Crystal; Symmetry; Theory; Average volume per atom [Å3/atom]; observed
LaNi; Cmcm; r²SCAN; 22.7; -
LiGa(CO3)2; R-3; r²SCAN; 9.0; -
AgLaI; #164; r2SCAN+rVV10; 34.4; -
Ba₂CuWO₆; #15; r²SCAN; 13.4; Ba2CuWO6 (I4/m): volume = 13.37 Å³/atom (diffraction)